DFT results

r2SCAN run on Mo2YN3 (P2/m) finished: volume = 12.9 Å³/atom
r2SCAN+rVV10 run on SiTeSe (P21/c) finished: volume = 30.7 Å³/atom
r2SCAN run on Ta3N4 (C2/c) finished: volume = 10.3 Å³/atom
PBEsol run on Fe2MnV3C (Fd-3m) finished: volume = 10.7 Å³/atom
r2SCAN run on TaAu2F3 (P1) finished: volume = 15.9 Å³/atom
r2SCAN+rVV10 run on TiSi2N4 (Pnma) finished: volume = 11.2 Å³/atom
r2SCAN run on MoNb2O6 (P42/n) finished: volume = 11.7 Å³/atom
HSE06+D3 run on hexagonal CdTe (P63mc) finished: volume = 33.5 Å³/atom; vs experiment: CdTe (F-43m): volume = 34.01 Å³/atom (diffraction)
r2SCAN+rVV10 run on SnGd2O5 (Pbam) finished: volume = 12.1 Å³/atom
r2SCAN run on Sr5P2O2 (I4/mmm) finished: volume = 25.4 Å³/atom
r2SCAN+rVV10 run on Cu2SrF6 (P21/c) finished: volume = 12.4 Å³/atom
r2SCAN+U run on Mo3O5 (P21/c) finished: volume = 11.8 Å³/atom
LDA run on CsCl-type RuSi (Pm-3m) finished: volume = 12.1 Å³/atom
r2SCAN0 run on cristobalite-like BPO4 finished: volume = 10.4 Å³/atom; vs experiment: volume = 10.38 Å³/atom (diffraction)
r2SCAN run on Os5Mo2Th3 (R-3m) finished: volume = 19.2 Å³/atom
r2SCAN+rVV10 run on Sn3S5 (P21/m) finished: volume = 24.4 Å³/atom
r2SCAN+U run on MoIn2O5 (P1) finished: volume = 12.5 Å³/atom
r2SCAN run on AlMoB MAB phase finished: volume = 11.6 Å³/atom; vs experiment: volume = 11.61 Å³/atom (diffraction)
HSE06 run on V2SiO6 (P42/mnm) finished: volume = 9.0 Å³/atom
r2SCAN run on Pd17CoSi9 (Amm2) finished: volume = 14.1 Å³/atom
r2SCAN run on NiMn3BaAs3 (P4/nmm) finished: volume = 20.2 Å³/atom
r2SCAN+rVV10 run on NbBiO5 (P2) finished: volume = 14.6 Å³/atom
r2SCAN+D4 run on Sb2SeBr (R-3m) finished: volume = 31.6 Å³/atom
r2SCAN+rVV10 run on Bi2GeS5 (Pbca) finished: volume = 24.3 Å³/atom
r2SCAN run on Cr5Mg2C3 (Pm) finished: volume = 12.3 Å³/atom
r2SCAN run on Sc4B3Bi (P3m1) finished: volume = 16.6 Å³/atom
r2SCAN run on Hf2C (P42/mnm) finished: volume = 16.3 Å³/atom
r2SCAN run on Nb2MgN4 (P4122) finished: volume = 11.8 Å³/atom
r2SCAN run on In3La2N5 (Cm) finished: volume = 17.4 Å³/atom
r2SCAN run on Zr7N8 (P-1) finished: volume = 12.7 Å³/atom
r2SCAN+U+rVV10 run on CoCu2SbO5 (C2/m) finished: volume = 12.1 Å³/atom
r2SCAN run on Zr2GeO2 (P-1) finished: volume = 15.0 Å³/atom